Within WC, the (100) surface of NbW (Cmmm) (11.2 Å film) is found to have a computed band gap of 0.00 eV.
A (0001)-oriented surface of ilmenite-type MgSiO3 (9.1-Å-thick slab) was studied in TPSS, where its ionization energy equals 5.11 eV.
A (010)-oriented surface of WMoSi4 (Pmmn) (3.9-Å-thick slab) was studied in DFT (PBE), where its mean distance to the nearest neighbour equals 2.511 Å, its distance between the film's outermost nuclei equals 2.470 Å and its shortest distance between two atoms equals 2.470 Å.
The (010) surface of Mg4Se3Te (Cm) (10.7 Å film) was studied in DFT (LDA), where its electron affinity equals 3.63 eV.
Within DFT (r2SCAN), the (110) surface of CuTlSe2 (I-42d) (4.1 Å film) is found to have a mean distance to the nearest neighbour of 2.400 Å, a distance between the film's outermost nuclei of 2.399 Å and a shortest distance between two atoms of 2.323 Å.
Within DFT (PBEsol), a (110)-oriented surface of YScInN3 (I4mm) (7.0-Å-thick slab) is found to have a surface energy of 1.00 J/m2.
Within DFT (PBEsol), Zn-site Au in CdZn3S3Se (R3m) (doped with 8.33% gold) is found to have a computed widest gap near the Fermi level of 1.028 eV and a computed gap between filled and empty levels of 0.000 eV.
A (101)-oriented surface of InTe (I4/mcm) (10.8-Å-thick slab) was studied in HSEsol (remark: doubtful: the gap is so narrow that the bands may be crossed or inverted), where its computed band gap equals 0.12 eV. As measured, bulk InTe (tetragonal TlSe-type, I4/mcm) has a band gap of 0.4 eV (77 K, scanning tunnelling spectroscopy).